| Crystal | Symmetry | Case | Theory | Volume per atom [Å3/atom] | experiment |
|---|---|---|---|---|---|
| Cu3Au-type PtNi3 | - | - | DFT-PBE | 12 | - |
| WHf | P4/mmm | - | DFT-PBEsol | 18 | - |
| PbSiC2 | P3m1 | - | DFT-PBE | 14 | - |
| TiMoH | Cm | -2.4% biaxial strain in the (100) plane | DFT-PBE | 11 | - |
| Gd9W4Sb | P63/mmc | - | PBE+U | 27 | - |
| AuBr | P42/ncm | -1% uniaxial strain along [100] | PET-OMat-S+D3(BJ) (machine-learned potential) | 27 | unstrained AuBr (P42/ncm): volume = 28.02 Å³/atom (diffraction) |
| HfSe2 | P4_2/nmc | - | DFT (LDA) | 22 | - |
| delta-HfN | - | - | CHGNet 0.3.0 (machine-learned potential) | 12 | volume = 11.53 Å³/atom (diffraction) |
| Fe2B | I4/mcm | - | DFT-PBEsol | 9 | volume = 9.24 Å³/atom (diffraction) |
| Co2NiCu2 | P3m1 | +0.75% uniaxial strain along [0001] | EAM (force field) | 11 | - |
| ordered Sn0.5Si0.125Ge0.375 | P3m1 | +1.5% (0001) biaxial strain | PET-MAD-S 1.6 (machine-learned potential) | 29 | - |
| Pb4Te2SeS | Cm | - | PET-OMAD-S (machine-learned potential) | 30 | - |